* ZnGaAlS4 (I-4, No. 82): optB86b-vdW computed band gap 2.89 eV
* BiTaO4 (bismuth tantalate) (I41/amd, No. 141): DSH computed band gap 4.75 eV; vs observed: BiTaO4 (P-1): band gap 3.06 eV (powder, UV-vis diffuse reflectance)
* Nb3VO10 (P1, No. 1), +1.6% biaxial strain in the (001) plane: DFT-PBEsol volume 11.8 Å³ per atom
* CrIr3 (Pm-3m): DFT-PBEsol elastic constant C12 230.5 GPa, elastic constant C44 288.2 GPa, largest spin moment on one atom 1.636 μB, Poisson's ratio (Hill average) 0.223, longitudinal speed of sound in a polycrystal 5.868 km/s, transverse speed of sound in a polycrystal 3.505 km/s
* In3Al2N2P3 (R3m, No. 160): PET-MAD-S 1.6 (machine-learned potential) elastic constant C44 36.71 GPa, Poisson's ratio (Hill average) 0.291, Vickers hardness (empirical estimate) 6.750 GPa, longitudinal speed of sound in a polycrystal 5.811 km/s, transverse speed of sound in a polycrystal 3.157 km/s, elastic Debye temperature 391.4 K
* MgAg2Mn2O6 (R-3, No. 148): DFT-r2SCAN formation energy -1.71 eV per atom
* FeAl12 (Im-3, No. 204): DFT-PBEsol density of states within about 0.4 eV of the Fermi level 0.349 states/eV per atom
* Sb2Se3 (antimony selenide) (P-3m1, No. 164): rev-vdW-DF2 shear modulus (Hill average) 15.89 GPa, Young's modulus (Hill average) 41.23 GPa, elastic constant C11 76.29 GPa, elastic constant C12 26.80 GPa, elastic constant C13 18.66 GPa, elastic constant C33 41.40 GPa
* ordered Mg0.25Hg0.5Zn0.25Se (Ama2, No. 40): N12 (remark: doubtful: it includes the strain energy of another functional's geometry) energy relative to the I-42m order 9.230 meV/atom
* Sb2S2Se (Pnnm): DFT-PBEsol highest zone-centre vibration of the computed cell 241.4 cm⁻¹
* ScNbZr6 (P-6m2, No. 187): PET-OMat-S (machine-learned potential) elastic constant C44 28.68 GPa, Poisson's ratio (Hill average) 0.335, longitudinal speed of sound in a polycrystal 4.686 km/s, transverse speed of sound in a polycrystal 2.335 km/s, elastic Debye temperature 275.6 K
* Fe6PtPdNi2 (P4mm, No. 99), -4.5% biaxial strain in the (001) plane: DFT-r2SCAN density of states within about 0.2 eV of the Fermi level 0.632 states/eV per atom, spin polarisation near the Fermi level -55.87 %, largest spin moment on one atom 2.980 μB